Simulation summary

Task: estimate the PBEsol result for ordered Zr0.75Ti0.25O2 (C222).
Answer: volume 13 Å³/atom

Q: What does HSE06@PBE give for ordered Na0.5Li0.5AgIn2S4 (C2) (biaxial ε∥ = +4.5%, (001) plane)?
A: The calculated VBM–CBM gap is 1.9 eV.

Q: What does PBE+D3(BJ) give for Cd2AsCl (R-3m) (under 4 GPa pressure)?
A: The calculated VBM–CBM gap is 0.0 eV.

Task: estimate the PET-OMAD-S (machine-learned potential) result for γ-AlTi.
Answer: B0 107 GPa
In experiments on AlTi (γ, P4/mmm), the bulk modulus is 111 GPa.

Q: What does PBE give for RbSn2PCl6 (P4/mmm) (-2.4% biaxial strain in the (100) plane)?
A: The calculated VBM–CBM gap is 0.0 eV.

Task: estimate the SevenNet-0 (machine-learned potential) result for ordered Hf0.75Zr0.25N (Cmmm).
Answer: minimum optical phonon frequency ω_min at the Γ point (imaginary modes negative) -43.77 cm⁻¹

Task: estimate the RPBE result for rock-salt YN (Fm-3m) (under uniaxial strain of -0.8% in the [110] direction).
Answer: volume 15 Å³/atom
Measurements on unstrained YN (Fm-3m) find a volume of 14.65 Å³/atom (diffraction).

Q: What does LAK give for Ba2TiSnO6 (P4/mmm) (+1.5% uniaxial strain along [110]) (remark: doubtful)?
A: The harmonic mean of the directional hole effective masses is 1.327 m0.